DFT results

InBN2 in R3m, No. 160 / DFT-PBE (remark: without LO-TO splitting) / highest optical phonon frequency at Γ 1137 cm⁻¹
L12 PdPt3 / EAM (force field) / bulk modulus B 284 GPa
double perovskite Ba2ScNbO6 / DFT (LDA) / formation energy -3.54 eV atom⁻¹
CdZn4SeTe4 in R-3m, No. 166 / DFT (LDA) / formation energy -0.22 eV atom⁻¹
ZnAl2SnO6 in P-3m1, No. 164 / PBE+D3(BJ) / wavenumber of the lowest-lying optical phonon at the Brillouin zone centre (negative if imaginary) 53.48 cm⁻¹
calcite-type GaBO3 in R-3c, No. 167 / PET-MAD-S 1.6 (machine-learned potential) / mean atomic volume 8.6 Å3/atom; vs observed: volume 8.53 Å³/atom (100 K, diffraction)
ordered Cd0.5Zn0.5S in P-4m2, No. 115 / DFT-PBEsol / formation energy -0.70 eV atom⁻¹
BiSbS3 in C2, No. 5, (001) biaxial strain, ε = +3% / DFT-PBEsol / maximum distance from Bi to its first-shell neighbors 2.907 Å / strain along the (001) plane normal -0.602 %
Na4Mg2SeS3 in Fmm2, No. 42, uniaxial [010] strain of +4.5%, laterally clamped / DFT-PBEsol / static dielectric constant 7.5
BaSrTi2O6 in P4/mmm, +2.4% biaxial strain in the (100) plane, other dimensions held / rigid-ion Morse (force field) / strain energy 15.04 meV/atom / half-trace of the in-plane stress tensor (compression negative) 7.550 GPa
ordered PbSe0.5Te0.5 in P3m1, No. 156 / DFT-PBEsol / calculated E_g (direct) 1.078 eV; vs observed: PbSe0.5Te0.5 (alloy, Fm-3m): band gap 0.3 eV (300 K, optical gap)
HfZrVN3 in P3m1, -1.6% biaxial strain in the (0001) plane / revTPSS (remark: doubtful) / density of states N(E) averaged over approximately E_F ± 0.2 eV 0.480 states/eV per atom
SnSSe in C2/m, No. 12, +1% uniaxial strain parallel to [010] / PBE+D3(BJ) / calculated electronic band gap 0.62 eV; vs observed: SnSSe (alloy, P-3m1): band gap 1.59 eV (nanostructure, diffuse reflectance)
cubic WO3, -1.2% uniaxial strain parallel to [111] / DFT-PBE / unit-cell parameter a 3.823 Å / theoretical density 6.889 g cm⁻³ / average distance from each atom to its closest neighbor 1.912 Å / shortest center-to-vertex distance in the W coordination polyhedron 1.912 Å / maximum distance from W to its first-shell neighbors 1.912 Å / ⟨ε_⊥⟩ 0.440 %; vs observed: unstrained WO3 (Pm-3m): a = 3.772 Å (powder); unstrained WO3 (α): density 7.29 g/cm³ (theoretical (X-ray) density)
CuGe2N3 in Cmc2_1, No. 36, biaxially strained by -2.4% in the (001) plane, cell otherwise fixed / DFT-PBE / average distance from each atom to its closest neighbor 1.873 Å / shortest center-to-vertex distance in the Cu coordination polyhedron 2.004 Å / maximum distance from Cu to its first-shell neighbors 2.110 Å
tetragonal CaTiO3, (001) biaxial strain, ε = +1.2% / DFT-PBEsol / mean atomic volume 11.2 Å3/atom; vs observed: unstrained CaTiO3 (I4/mcm): volume 11.76 Å³/atom (298 K, diffraction)
InAl2PAs2 in Imm2 / DFT-PBE / wavenumber of the lowest-lying optical phonon at the Brillouin zone centre (negative if imaginary) 75.92 cm⁻¹ / one-third of the trace of the high-frequency dielectric tensor 10.18 / isotropically averaged refractive index n(λ → ∞) 3.191
NbZr2SiO8 in I-4, No. 82 / DFT-r2SCAN / calculated electronic band gap 0.00 eV
hexagonal FeGe / AM05 / mean atomic volume 13.7 Å3/atom; vs observed: FeGe (P213): volume 12.89 Å³/atom (diffraction)
Sc2GeSb2Te7 in P-3m1, No. 164 / rev-vdW-DF2 / calculated E_g (direct) 0.494 eV
In4SbAs2P in P-42m / GFN1-xTB (tight binding) / mean atomic volume 29.1 Å3/atom
Hf2Nb3 in Fmmm, No. 69 / DFT (LDA) / density of states N(E) averaged over approximately E_F ± 0.2 eV 1.602 states/eV per atom
Y2O3 in R-3c, No. 167 / HSE06@PBE / calculated E_g (direct) 6.299 eV; vs observed: Y2O3 (Ia-3): band gap 5.6 eV (approximate)
Sb2SeTe2, freestanding sheet, isotropic in-plane strain of -1% / HSE06@PBE (remark: doubtful: the step to a band edge, which was taken from another method's bands, may not hold here) / calculated electronic band gap 1.17 eV
Mg3B2S6 in Pnnm, No. 58 / MACE-MPA-0 (machine-learned potential) / G_VRH 26.85 GPa / Young's modulus (Voigt–Reuss–Hill average) 70.01 GPa / ν (Hill average) 0.304 / speed of sound (longitudinal, polycrystalline) 6.355 km/s / S-wave velocity of the polycrystalline material 3.375 km/s / Debye temperature (elastic) 425.6 K
NiCdGe8 in C222, No. 21 / DFT-r2SCAN (remark: doubtful: it includes the strain energy of another functional's geometry) / formation energy 0.29 eV atom⁻¹
CoNi4Si10 in Immm, No. 71, +2% uniaxial strain parallel to [001] / PW91 / density of states N(E) averaged over approximately E_F ± 0.4 eV 0.245 states/eV per atom / strain energy 2.571 meV/atom / uniaxial stress (tension positive) 3.135 GPa
ordered AlAs0.5Sb0.5 in R3m, No. 160 / WC / calculated electronic band gap 0.41 eV
Co2NiCu2 in R3m / LAK / net magnetization 0.86 μB per atom
Ga5N4Sb in I-4m2, No. 119 / GFN1-xTB (tight binding) (remark: doubtful: it relaxed to a cell whose proportions differ from the given one's by over 8%) / mean atomic volume 15.4 Å3/atom
ordered Ge0.5Si0.5O2 in C2, No. 5, (001) biaxial strain, ε = +0.8% / GLLB-SC (remark: doubtful) / harmonic average of the effective mass of holes over crystal directions 4.408 mₑ
MgSnO3 in Pnma / rigid-ion Morse (force field) / mean atomic volume 11.1 Å3/atom